First-principles data

Ag2Al2STe3 (No. 5)
functional: HSE06 hybrid DFT
computed E_g (direct): 2.16 eV

LaLu2ScTe6 (No. 36)
functional: r2SCAN meta-GGA
computed E_g (direct): 1.23 eV

Al2Ge4O9 (R3)
functional: HSE06 hybrid DFT
computed E_g (direct): 4.49 eV
crystal density: 4.12 g/cm³
decomposition energy ΔE_d (compound minus competing phases): 45 meV atom⁻¹

Cs4PbSi3 (No. 218)
functional: HSE06 hybrid DFT
computed E_g (direct): 1.97 eV
computed electronic band gap E_g with SOC included: 1.73 eV
crystal density: 3.99 g/cm³
decomposition energy ΔE_d (compound minus competing phases): 9 meV atom⁻¹

O8PbSn3 (No. 10)
functional: r2SCAN+rVV10
computed E_g (direct): 0.91 eV

BeCu2S4Si (No. 82)
functional: HSE06 hybrid DFT
computed E_g (direct): 3.06 eV
crystal density: 3.62 g/cm³
decomposition energy ΔE_d (compound minus competing phases): -21 meV atom⁻¹

YScNi2Sb2 (P-4m2)
functional: HSE06 hybrid DFT
computed E_g (direct): 0.39 eV

RbNaNb2Se4 (R3m)
functional: r2SCAN+rVV10
computed E_g (direct): 1.22 eV

As4HgSi2Zn (No. 82)
functional: r2SCAN meta-GGA
computed E_g (direct): 1.03 eV

CaFLaO3 (No. 8)
functional: HSE06 hybrid DFT
computed E_g (direct): 5.83 eV

B2CaO6Si (No. 148)
functional: HSE06 hybrid DFT
computed E_g (direct): 7.97 eV

B3LiN2O2 (No. 11)
functional: HSE06 hybrid DFT
computed E_g (direct): 4.12 eV
crystal density: 1.96 g/cm³
decomposition energy ΔE_d (compound minus competing phases): 123 meV atom⁻¹

BiCs2LiO3 (No. 62)
functional: HSE06 hybrid DFT
computed E_g (direct): 3.67 eV
computed electronic band gap E_g with SOC included: 3.66 eV
crystal density: 5.00 g/cm³
decomposition energy ΔE_d (compound minus competing phases): 53 meV atom⁻¹

O13Sc2Ti5 (No. 15)
functional: HSE06 hybrid DFT
computed E_g (direct): 4.27 eV

Mg2HgTe3 (Fdd2)
functional: HSE06 hybrid DFT
computed E_g (direct): 1.99 eV

F6MnV2 (No. 12)
functional: r2SCAN+U
computed E_g (direct): 2.30 eV

Naples yellow (Pb2Sb2O7) (No. 152)
functional: HSE06 hybrid DFT
computed E_g (direct): 2.71 eV

Tl2GaGe2Si2BO12 (I41)
functional: HSE06 hybrid DFT
computed E_g (direct): 5.59 eV

herzenbergite (tin(II) sulfide), spin-restricted
functional: r2SCANh
computed E_g (direct): 0.92 eV
crystal density: 4.86 g/cm³
lab value: SnS (Pnma): density = 5.08 g/cm³ (288 to 298 K); SnS (alpha-SnS, orthorhombic Pnma): smallest direct gap = 1.39 eV (single crystal, 27 K, spectroscopic ellipsometry)

B21N5O24 (No. 149)
functional: HSE06 hybrid DFT
computed E_g (direct): 6.43 eV
crystal density: 0.87 g/cm³
decomposition energy ΔE_d (compound minus competing phases): 38 meV atom⁻¹

Tm2CdO2Cl4 (P-4m2)
functional: HSE06 hybrid DFT
remark: 4f levels left out
computed E_g (direct): 4.51 eV

AcSb (Fm-3m)
functional: HSE06 hybrid DFT
computed E_g (direct): 0.63 eV

LaAl2N3 (Cmc21)
functional: HSE06 hybrid DFT
computed E_g (direct): 2.94 eV
computed electronic band gap E_g with SOC included: 2.76 eV

BiC2O6Rb (No. 4)
functional: HSE06 hybrid DFT
computed E_g (direct): 5.58 eV